Calculated properties

Formula & Symmetry & System & Functional & Remark & Result & measured \\
\hline
CrFePd6 & I4mm & +0.75% uniaxial strain along [110] & DFT-LDA & doubtful: the cells may be in different spin or electronic states, so their differences needn't come from the stated change & lattice constant a 3.799 Å; lattice parameter c 15.16 Å; density 11.33 g/cm^3; avg. NN distance r$_{NN}$ 2.669 Å; d$_{min}$(Fe–first shell) 2.660 Å; maximum first-shell bond length around iron 2.705 Å & - \\
CdZn$_3$O$_4$ & Amm2 & +1.5% equibiaxial strain in (001) & DFT (PBE) & - & lattice constant a 3.397 Å; lattice parameter b 6.849 Å; lattice parameter c 9.331 Å; density 5.700 g/cm^3; avg. NN distance r$_{NN}$ 2.031 Å; d$_{min}$(Zn–first shell) 1.980 Å & - \\
WMo3S8 & Cm & +2% uniaxial strain along [010] & PBE+D3(BJ) & - & lattice constant a 12.07 Å; lattice parameter b 3.216 Å; lattice parameter c 10.87 Å; density 5.788 g/cm^3; avg. NN distance r$_{NN}$ 2.395 Å; d$_{min}$(W–first shell) 2.393 Å & - \\
Cs$_4$Au$_6$S$_5$ & P31m & - & DFT (PBEsol) & - & lattice constant a 10.26 Å; lattice parameter c 5.335 Å; density 6.399 g/cm^3; avg. NN distance r$_{NN}$ 2.633 Å; d$_{min}$(Cs–first shell) 3.500 Å; maximum first-shell bond length around cesium 4.468 Å & a = 10.243, c = 5.29 Å (diffraction) \\
MgZnO$_2$ & P3m1 & - & DFT (PBEsol) & - & lattice constant a 3.264 Å; lattice parameter c 10.29 Å; density 4.258 g/cm^3; avg. NN distance r$_{NN}$ 1.973 Å & - \\
CoNi$_2$Cu$_2$ & R3m & - & DFT (PBE) & - & lattice constant a 2.508 Å; lattice parameter c 31.07 Å; density 8.931 g/cm^3; avg. NN distance r$_{NN}$ 2.486 Å; d$_{min}$(Ni–first shell) 2.457 Å; maximum first-shell bond length around nickel 2.534 Å & - \\
CuInW2O8 & C2/c & -2.4% biaxial strain in the (100) plane & DFT (PBEsol) & - & lattice constant a 9.789 Å; lattice parameter b 11.36 Å; lattice parameter c 4.860 Å; density 8.291 g/cm^3; avg. NN distance r$_{NN}$ 1.893 Å; d$_{min}$(In–first shell) 2.113 Å & CuInW2O8 (C2/c): a = 9.658, b = 11.65, c = 4.986 Å (X-ray diffraction, on the paper's own axes) \\
W$_3$Mo$_5$N$_8$ & P$\bar{3}$m1 & -1% equibiaxial strain in (0001) & r2SCAN meta-GGA & - & lattice constant a 2.822 Å; lattice parameter c 23.09 Å; density 11.93 g/cm^3; avg. NN distance r$_{NN}$ 2.151 Å; d$_{min}$(W–first shell) 2.120 Å; maximum first-shell bond length around tungsten 2.211 Å & - \\